Calculated properties

[DFT (r2SCAN)] MgSrBaTe3 (Cmcm) (remark: without LO-TO splitting): top optical phonon = 269 cm⁻¹
[Stillinger-Weber (force field)] ZnHgCd2Te4 (P3m1), shear strain of +2.25% between the [0001] and [11-20] directions (remark: without LO-TO splitting): top optical phonon = 262 cm⁻¹
[PET-OMAD-S (machine-learned potential)] NaSbN2 (R-3m) (remark: without LO-TO splitting): top optical phonon = 561 cm⁻¹
[PET-OMat-S (machine-learned potential)] MoZn8 (I4/mmm), on the lattice of MoPd8 (remark: without LO-TO splitting): top optical phonon = 179 cm⁻¹
[DFT (r2SCAN)] Cu2CdBaP2 (P-3m1) (remark: without LO-TO splitting): top optical phonon = 245 cm⁻¹
[DFT (r2SCAN)] Al2O3 (R-3) (remark: without LO-TO splitting): top optical phonon = 755 cm⁻¹ [measured: Al2O3 (corundum, R-3c): highest zone-centre phonon 751 cm⁻¹ (ceramic, Raman backscattering)]
[DFT (LDA)] CuInSn (F-43m) (remark: without LO-TO splitting): top optical phonon = 155 cm⁻¹
[DFT-PBEsol] KCsSe (P4_2/mmc) (remark: without LO-TO splitting): top optical phonon = 118 cm⁻¹
[vdW-DF-C09] InGa2AsSb2 (Imm2) (remark: without LO-TO splitting): top optical phonon = 228 cm⁻¹
[DFT-PBEsol] Na2ZnO2 (R-3m), on the lattice of Na2NiO2 (remark: without LO-TO splitting): top optical phonon = 436 cm⁻¹
[DFT-PBEsol] SnSr6GeNF (F-43m) (remark: without LO-TO splitting): top optical phonon = 390 cm⁻¹
[rVV10] GeBi2Te4 (R-3m), -1% uniaxial strain parallel to [0001] (remark: without LO-TO splitting): top optical phonon = 139 cm⁻¹ [measured: unstrained GeBi2Te4 (R-3m): highest zone-centre phonon 152 cm⁻¹ (single crystal, 300 K, Raman scattering)]
[DFT-PBEsol] 3C-silicon carbide (F-43m) (remark: without LO-TO splitting): top optical phonon = 789 cm⁻¹ [measured: highest zone-centre phonon 797.5 cm⁻¹ (3C (zinc blende), 292 K, FTIR reflectance)]
[DFT-PBEsol] PdCu2Cr (P4/mmm) (remark: without LO-TO splitting): top optical phonon = 257 cm⁻¹
[HSE12s] V2Ag2MgBaO8 (P-3), +2.25% uniaxial strain parallel to [1-100] (remark: without LO-TO splitting): top optical phonon = 939 cm⁻¹
[hybrid DFT (HSE06)] B4N2PAs (P3m1), +2.25% shear strain between [11-20] and [0001] (remark: without LO-TO splitting): top optical phonon = 1064 cm⁻¹